When YAlO3 (space group I4/mcm) is calculated with PBEsol, the ρ is 5.449 g/cm³, the ⟨d_NN⟩ is 1.961 Å, the cell parameter a is 5.188 Å, the c lattice constant is 7.421 Å and the average Y-site bond length (12 nearest neighbors) is 2.617 Å. Experimentally, YAlO3 (perovskite, Pnma) has a density of 5.35 g/cm³ (from unit-cell volume).
We ran PBEsol on MnNi5PtRu (space group Immm) and found that its ρ is 11.39 g/cm³, its ⟨d_NN⟩ is 2.505 Å, its cell parameter a is 7.165 Å, its lattice constant b is 7.212 Å, its c lattice constant is 7.277 Å and its average Ru-site bond length (12 nearest neighbors) is 2.552 Å.
We ran PBE on AsCoCr (space group P-62m) (remark: not the ground state) and found that its ρ is 7.935 g/cm³, its ⟨d_NN⟩ is 2.399 Å, its cell parameter a is 6.065 Å, its c lattice constant is 3.662 Å and its average Co-site bond length (4 nearest neighbors) is 2.347 Å.
When Al3BN4 (space group P-43m) is calculated with PBE, the ρ is 3.269 g/cm³, the ⟨d_NN⟩ is 1.746 Å, the cell parameter a is 4.218 Å and the average B-site bond length (4 nearest neighbors) is 1.661 Å.
When ReTaW2 (space group F-43m) is calculated with PBEsol, the ρ is 19.31 g/cm³, the ⟨d_NN⟩ is 2.738 Å, the cell parameter a is 6.323 Å and the average Re-site bond length (8 nearest neighbors) is 2.738 Å.
When ReS4V (space group P-6m2) is calculated with PBE+D3(BJ), the ρ is 6.251 g/cm³, the ⟨d_NN⟩ is 2.362 Å, the cell parameter a is 3.133 Å, the c lattice constant is 11.42 Å and the average Re-site bond length (6 nearest neighbors) is 2.394 Å.
We ran PBEsol on As2CCa3Zr (space group P-6m2) and found that its ρ is 3.735 g/cm³, its ⟨d_NN⟩ is 2.610 Å, its cell parameter a is 4.135 Å, its c lattice constant is 11.21 Å and its average Zr-site bond length (3 nearest neighbors) is 2.387 Å.
When BiNaO6Ru2 (space group R3) is calculated with PBE, the ρ is 7.325 g/cm³, the ⟨d_NN⟩ is 2.068 Å, the cell parameter a is 5.561 Å, the c lattice constant is 13.46 Å and the minimum distance from Ru to any other atom is 1.987 Å.
When AuCuGaNi (space group F-43m) is calculated with PBE, the ρ is 11.66 g/cm³, the ⟨d_NN⟩ is 2.620 Å, the cell parameter a is 6.050 Å and the average Au-site bond length (8 nearest neighbors) is 2.620 Å.
We ran r2SCAN on AgSn (space group Pm-3m) and found that its ρ is 8.519 g/cm³, its ⟨d_NN⟩ is 3.061 Å, its cell parameter a is 3.535 Å and its minimum distance from Sn to any other atom is 3.061 Å.
When O4TaW (space group I41md) is calculated with PBEsol, the ρ is 10.41 g/cm³, the ⟨d_NN⟩ is 1.990 Å, the cell parameter a is 6.936 Å, the c lattice constant is 5.688 Å and the average W-site bond length (6 nearest neighbors) is 2.012 Å.
We ran r2SCAN on C49 HfSi2 (space group Cmcm) and found that its ρ is 8.024 g/cm³, its ⟨d_NN⟩ is 2.554 Å, its cell parameter a is 3.656 Å, its lattice constant b is 14.59 Å, its c lattice constant is 3.642 Å and its average Hf-site bond length (10 nearest neighbors) is 2.781 Å. In experiments on it, the density is 8.03 g/cm³ (theoretical density) and a = 3.672, b = 14.57, c = 3.641 Å (diffraction, on the paper's own axes).
When AlN3Y2 (space group I4/mmm) is calculated with PBEsol, the ρ is 5.346 g/cm³, the ⟨d_NN⟩ is 2.123 Å, the cell parameter a is 3.351 Å, the c lattice constant is 13.65 Å and the average Al-site bond length (6 nearest neighbors) is 2.271 Å.
We ran PBEsol on F4KMnTl (space group I4mm) and found that its ρ is 5.287 g/cm³, its ⟨d_NN⟩ is 2.246 Å, its cell parameter a is 4.194 Å, its c lattice constant is 13.37 Å and its average Tl-site bond length (9 nearest neighbors) is 2.924 Å.
We ran r2SCAN on Ag3Bi (space group Pmm2) and found that its ρ is 10.60 g/cm³, its ⟨d_NN⟩ is 2.942 Å, its cell parameter a is 3.317 Å, its lattice constant b is 4.758 Å, its c lattice constant is 5.289 Å and its average Bi-site bond length (12 nearest neighbors) is 3.125 Å.
When B2 FeTi is calculated with PBEsol, the ρ is 6.971 g/cm³, the ⟨d_NN⟩ is 2.522 Å, the cell parameter a is 2.912 Å and the average Fe-site bond length (8 nearest neighbors) is 2.522 Å. In experiments on it, the density is 6.5 g/cm³ (298 K, as-cast) and a = 2.976 Å (bcc).